Q: What does PET-MAD-S 1.6 (machine-learned potential) give for Br6 K2 S1 (#225) (remark: without LO-TO splitting)?
A: The maximum zone-center phonon frequency (no LO-TO splitting) is 317 cm^-1.

Q: What does DFT (PBEsol) give for Ga2BN2Sb (Cm)?
A: The lowest optical phonon frequency at Γ (imaginary shown as negative) is 32.08 cm^-1.

Q: What does DFT (PBEsol) give for Na2 S2 Se1 Te1 Y2 (#38) (remark: doubtful)?
A: The static εr is 21.6.

Task: estimate the HISS result for As2 Cs1 K2 Rb3 (#156) (at a pressure of 2 GPa).
Answer: calculated Eg (direct) 1.137 eV

Q: What does rVV10 give for Al2 I2 S1 Se1 (#2) (remark: doubtful: it relaxed to a cell whose proportions differ from the given one's by over 8%)?
A: The K0 is 17 GPa.

Q: What does EAM (force field) give for Co1 Mg4 (#87) (remark: without LO-TO splitting)?
A: The maximum zone-center phonon frequency (no LO-TO splitting) is 279 cm^-1.

Q: What does DFT (r2SCAN) give for gallium oxide (#148) (remark: without LO-TO splitting)?
A: The maximum zone-center phonon frequency (no LO-TO splitting) is 691 cm^-1.
Measurements on Ga2O3 (C2/m) find a highest zone-centre phonon of 767 cm⁻¹ (at room temperature, by Raman scattering, on a single crystal).

Task: estimate the SevenNet-0 (machine-learned potential) result for Ag1 Al4 Ni2 Ru1 (#123).
Answer: isotropic shear modulus μ (Hill approximation) 33.68 GPa, aggregate Young's modulus Y (VRH) 94.25 GPa, C11 220.0 GPa, C12 111.4 GPa, C13 140.5 GPa and C33 178.0 GPa

Q: What does DFT (r2SCAN) give for Mg2V2O7 (P-1) (-3% biaxial strain in the (010) plane)?
A: The first-shell O bond distance (max.) is 1.812 angstrom and the lattice strain perpendicular to the (010) planes is 2.289 %.

Q: What does HISS+SOC give for chalcopyrite cadmium germanium phosphide?
A: The calculated Eg (direct) is 2.082 eV.
In experiments on it, the band gap is 1.8 eV (0 K).

Q: What does RPA@r2SCAN give for Au1 Ga1 Hf1 (#216)?
A: The E_f is -0.47 eV/atom.

Q: What does hybrid DFT (HSE06) give for chalcopyrite zinc germanium arsenide (-1% axial strain in the [100] direction)?
A: The lowest optical phonon frequency at Γ (imaginary shown as negative) is 73.73 cm^-1.

Task: estimate the DFT (r2SCAN) result for Co1 Cr1 Pt2 (#123).
Answer: volume 14.1 Å³/atom
Experiment gives it a volume of 13.66 Å³/atom (diffraction).

Q: What does DFT (PBEsol) give for Ag1 Ir1 W2 (#47)?
A: The lowest optical phonon frequency at Γ (imaginary shown as negative) is 98.11 cm^-1, the electron-phonon coupling strength λ is 0.480 and the electron mean free path λ (300 K) is 7.584 nm.

Q: What does DFT (r2SCAN) give for Fe1 Mn2 Sn1 (#216)?
A: The total magnetic moment per atom is 2.34 Bohr magnetons per atom.
As measured, Fe1 Mn2 Sn1 (alloy, P63/mmc) has a saturation moment per atom of 1.045 μB (5 K, neutron powder diffraction).

Q: What does DFT (PBEsol) give for rock-salt InP (Fm-3m) (+1% biaxial strain in the (110) plane, other dimensions held)?
A: The near-Fermi-level density of states (DOS, window half-width ≈ 0.2 eV) is 0.544 states/eV per atom, the ⟨vF⟩ is 7.380 10⁵ m/s, the energy difference ΔE with respect to the unstrained lattice is 2.526 meV per atom and the mean biaxial stress (tension positive) is 1.898 GPa.